How well do first-principles methods describe DyMn6Ge6 (P6/mmm)?

Lattice constant a: calculated: DFT-PBE 5.187 Å | measured: 5.228 Å; 5.226 Å (diffraction)
Lattice constant c: calculated: DFT-PBE 8.128 Å | measured: 8.152 Å (diffraction); 8.165 Å (diffraction); 8.163 Å
Volume: calculated: DFT-PBE 14.57 Å³/atom; DFT-r2SCAN 14.54 Å³/atom | measured: 14.85 Å³/atom (diffraction)